Computed values

Ga5Rh3 in No. 2, Pb on the Ga site (Pb_{Ga}) (site 3 of 5), 1 in 20; DFT (r2SCAN); lattice constant a 5.029 Å; lattice constant b 6.682 Å; lattice constant c 7.934 Å; mean distance from the doped site to its 8 nearest neighbours 2.778 Å; change in volume per atom 2.241 %
WTiSi4 in No. 12; DFT (r2SCAN); lattice constant a 13.87 Å; lattice constant b 3.489 Å; lattice constant c 7.060 Å; density 6.689 g/cm³; mean distance to the nearest neighbour 2.477 Å; β of the conventional cell 90.25 °
Cs3NbPo4 in I-43m; DFT (r2SCAN); lattice constant a 9.385 Å; density 5.334 g/cm³; mean distance to the nearest neighbour 3.133 Å; mean distance from Nb to its 4 nearest neighbours 2.714 Å
Ga3NiLa4 in No. 25, Zr on the La site (Zr_{La}) (9-fold site), 1 in 16; DFT (r2SCAN); lattice constant a 4.296 Å; lattice constant b 4.542 Å; lattice constant c 10.62 Å; mean distance from the doped site to its 9 nearest neighbours 3.088 Å; change in volume per atom -2.086 %
Ca2Ta2O7 in Fd-3m, Si substituting for O (next to 4 Ca), 1 in 28; hybrid DFT (HSE06); lattice constant a 10.56 Å; mean distance from the doped site to its 4 nearest neighbours 2.640 Å; change in volume per atom 3.724 %
Al2Co3Ti2 in No. 160; DFT (r2SCAN); lattice constant a 2.772 Å; lattice constant c 42.61 Å; density 5.738 g/cm³; mean distance to the nearest neighbour 2.530 Å; shortest distance between two atoms 2.508 Å
double perovskite YBa2SbO6; DFT (r2SCAN); lattice constant a 8.434 Å [experiment: a = 8.403 Å]
hcp Al, substitutional Ga (Ga_{Al}), 1 in 48; DFT (r2SCAN); lattice constant a 2.811 Å; lattice constant c 4.688 Å; mean distance from the doped site to its 12 nearest neighbours 2.839 Å; change in volume per atom 0.174 %
NiSi2 in Fm-3m, Bi substituting for Ni, 1 in 16; DFT (r2SCAN); lattice constant a 5.480 Å; mean distance from the doped site to its 8 nearest neighbours 2.733 Å; change in volume per atom 5.716 %
Al2ZnO4 spinel, Be on the Zn site (Be_{Zn}), 1 in 8; DFT (r2SCAN); lattice constant a 8.035 Å; mean distance from the doped site to its 4 nearest neighbours 1.767 Å; change in volume per atom -1.693 %
Y6In2NO in Fm-3m; DFT (r2SCAN); lattice constant a 9.580 Å
kesterite-type Cu2GeTe4Zn, B dopant on a Zn site, 1 in 5; DFT (r2SCAN); lattice constant a 5.997 Å; lattice constant c 11.94 Å; mean distance from the doped site to its 4 nearest neighbours 2.339 Å; change in volume per atom -1.328 %
Fe6Co2PtNi in P4mm, Al substituting for Fe (next to 8 Fe), 8.33% Al; DFT-PBEsol; lattice constant a 2.679 Å; lattice constant c 16.14 Å; mean distance from the doped site to its 8 nearest neighbours 2.492 Å; change in volume per atom 0.471 %
CuScO2 in No. 63; DFT (r2SCAN); lattice constant a 3.225 Å; lattice constant b 5.586 Å; lattice constant c 11.39 Å; density 4.548 g/cm³; mean distance to the nearest neighbour 1.902 Å; mean distance from Cu to its 2 nearest neighbours 1.828 Å
Mo3TiS7Te in No. 156, Sc on the Mo site (Sc_{Mo}) (site 3 of 3), 1 in 9; rVV10; lattice constant a 3.311 Å; lattice constant c 25.20 Å; mean distance from the doped site to its 6 nearest neighbours 2.565 Å; change in volume per atom 1.762 %
YCr4Cu3O12 in Im-3, W substituting for Cr, 1 in 8; DFT (r2SCAN) (remark: doubtful); lattice constant a 7.305 Å; mean distance from the doped site to its 6 nearest neighbours 1.912 Å; change in volume per atom 2.547 %
Ga6Cu6Zr in No. 12; DFT (r2SCAN); lattice constant a 9.929 Å; lattice constant b 8.287 Å; lattice constant c 5.128 Å
ordered In0.75Ga0.25Se0.5S0.5 in No. 156; r2SCAN+D3(BJ); lattice constant a 3.873 Å; lattice constant c 32.91 Å
Al3Sc2YN6 in No. 164, S on the N site (S_{N}) (next to 6 Al), 1 in 24; DFT-PBEsol; lattice constant a 3.089 Å; lattice constant c 15.23 Å; mean distance from the doped site to its 6 nearest neighbours 2.311 Å; change in volume per atom 2.411 %
Y4AsPSe2 in No. 10, Te on the P site (Te_{P}), 1 in 4; DFT (r2SCAN); lattice constant a 7.077 Å; lattice constant b 4.091 Å; lattice constant c 7.127 Å; mean distance from the doped site to its 6 nearest neighbours 3.016 Å; change in volume per atom 1.729 %
RhIr7 in No. 225; DFT (r2SCAN); lattice constant a 7.678 Å
HfTi4S10 in P-3m1; r2SCAN+D3(BJ); lattice constant a 3.455 Å; lattice constant c 28.63 Å
NbRhAs2 in Pnma, Co substituting for Rh, 1 in 8; DFT (r2SCAN); lattice constant a 5.685 Å; lattice constant b 3.553 Å; lattice constant c 12.81 Å; mean distance from the doped site to its 5 nearest neighbours 2.421 Å; change in volume per atom -0.802 %
In3Ni2 in No. 164, Fe on the In site (Fe_{In}) (11-fold site), 1 in 18; DFT (r2SCAN); lattice constant a 4.370 Å; lattice constant c 5.252 Å; mean distance from the doped site to its 11 nearest neighbours 2.796 Å; change in volume per atom -1.297 %
CaSr2P2O8 in No. 166; DFT (r2SCAN); lattice constant a 5.348 Å; lattice constant c 19.52 Å
In5P2AsSb2 in Imm2; DFT (r2SCAN); lattice constant a 4.386 Å; lattice constant b 21.98 Å; lattice constant c 6.182 Å; density 5.318 g/cm³; mean distance to the nearest neighbour 2.625 Å; shortest distance between two atoms 2.555 Å
GaCuZr in No. 216, Ti on the Zr site (Ti_{Zr}), 1 in 8; DFT (r2SCAN); lattice constant a 5.930 Å; mean distance from the doped site to its 4 nearest neighbours 2.503 Å; change in volume per atom -1.304 %
SnSi7C2 in Cm; DFT (r2SCAN); lattice constant a 6.313 Å; lattice constant b 3.645 Å; lattice constant c 15.18 Å; density 3.258 g/cm³; mean distance to the nearest neighbour 2.175 Å; mean distance from Sn to its 4 nearest neighbours 2.221 Å
WNbS4 in No. 1; r2SCAN+D3(BJ); lattice constant a 5.640 Å; lattice constant b 6.334 Å; lattice constant c 6.527 Å
Cd6STe5 in P3m1, Al substituting for Cd (site 4 of 6), 1 in 18; DFT (r2SCAN); lattice constant a 4.566 Å; lattice constant c 22.29 Å; mean distance from the doped site to its 4 nearest neighbours 2.658 Å; change in volume per atom 0.067 %
MgGeP2 in I-42d, Zr substituting for Mg, 1 in 10; DFT (r2SCAN); lattice constant a 5.769 Å; lattice constant c 10.68 Å; mean distance from the doped site to its 4 nearest neighbours 2.556 Å; change in volume per atom 0.765 %
Lu5Si3 in No. 193, As on the Si site (As_{Si}), 8.33% As; DFT (r2SCAN); lattice constant a 8.189 Å; lattice constant c 6.114 Å; mean distance from the doped site to its 11 nearest neighbours 3.117 Å; change in volume per atom -0.204 %